Q: What does r2SCAN meta-GGA give for KMnGeO4 in P2_1?
A: The largest spin moment on one atom is 3.630 μB.

Task: estimate the DFT-LDA result for VFeP2S6 in C2 (+1% (001) biaxial strain).
Answer: largest spin moment on one atom 2.978 μB

Task: estimate the DFT (PBE) result for the Pt-Ni-Au compound PtNiAu2 in P2/m (cell parameters taken from PtPdAu2).
Answer: largest spin moment on one atom 0.640 μB

Q: What does r2SCAN meta-GGA give for the lithium vanadium chloride LiVCl4 in I4_1md?
A: The largest spin moment on one atom is 1.870 μB.

Task: estimate the PBE+U result for the gadolinium copper phosphide Gd4Cu5P7 in I-42m.
Answer: largest spin moment on one atom 6.900 μB

Task: estimate the DFT (PBE) result for the chromium manganese vanadium oxide CrMnV2O8 in C2/m (+1% (001) biaxial strain).
Answer: largest spin moment on one atom 3.643 μB, energy relative to the unstrained cell 1.611 meV/atom and mean in-plane stress, positive in tension 2.120 GPa

Task: estimate the DFT-LDA result for SbVS4 in P-6m2 (AFM stacking of FM (10-10) layers).
Answer: largest spin moment on one atom 0.001 μB

Task: estimate the HSE06 hybrid DFT result for an isolated sheet of vanadium zirconium selenide VZrSe4.
Answer: largest spin moment on one atom 1.677 μB

Q: What does DFT (PBE) give for the yttrium cobalt arsenide Y2Co12As7 in P-6?
A: The largest spin moment on one atom is 0.980 μB.

Task: estimate the r2SCAN meta-GGA result for the rubidium manganese tungsten oxide RbMnW2O8 in C2/c.
Answer: largest spin moment on one atom 3.710 μB

Task: estimate the DFT (PBE) result for Ta4MnP in P4/mcc.
Answer: largest spin moment on one atom 0.820 μB

Q: What does r2SCAN meta-GGA give for the rubidium magnesium manganese fluoride RbMgMnF6 in Imma?
A: The largest spin moment on one atom is 3.730 μB.

Q: What does PBE+U give for the potassium molybdenum manganese oxide KMo2Mn2O10 in C2/m?
A: The largest spin moment on one atom is 3.810 μB.

Task: estimate the DFT (PBEsol) result for NbMoO5 in Amm2 (-1.5% biaxial strain in the (001) plane) (remark: doubtful).
Answer: largest spin moment on one atom 0.200 μB

Task: estimate the DFT (PBE) result for the tantalum iron phosphide TaFeP in Pnma.
Answer: largest spin moment on one atom 0.000 μB

Q: What does revPBE give for LaSb2FeO6 in R3?
A: The largest spin moment on one atom is 3.910 μB.

Task: estimate the DFT-LDA result for the iron silicide FeSi in P6_3/mmc (initialized in the NiAs-type phase) (remark: doubtful).
Answer: largest spin moment on one atom 0.081 μB

Experiment gives MnO2 (P42/mnm) an ordered moment of 2.34 μB (for Mn).
Task: estimate the DFT (PBE) result for hollandite-type MnO2 (FM ordering).
Answer: largest spin moment on one atom 2.796 μB

Task: estimate the AM05 result for a sheet of VSeTe.
Answer: largest spin moment on one atom 1.204 μB

Q: What does RPBE give for Cr4GeS8 in F-43m (cell parameters taken from V4GeS8)?
A: The largest spin moment on one atom is 2.563 μB.

Task: estimate the PBE+U result for the strontium europium arsenide SrEu2As4 in Fdd2.
Answer: largest spin moment on one atom 6.730 μB

Task: estimate the PBE+U result for the strontium manganese tin oxide Sr2MnSn2O7 in P-42_1m.
Answer: largest spin moment on one atom 4.550 μB

Q: What does DFT (PBE) give for the nickel tin phosphide Ni21Sn2P6 in Fm-3m?
A: The largest spin moment on one atom is 0.000 μB.

Task: estimate the DFT (PBE) result for the lithium manganese vanadium oxide Li2MnV3O8 in R-3m (pressurized to 2 GPa) (remark: doubtful).
Answer: largest spin moment on one atom 2.847 μB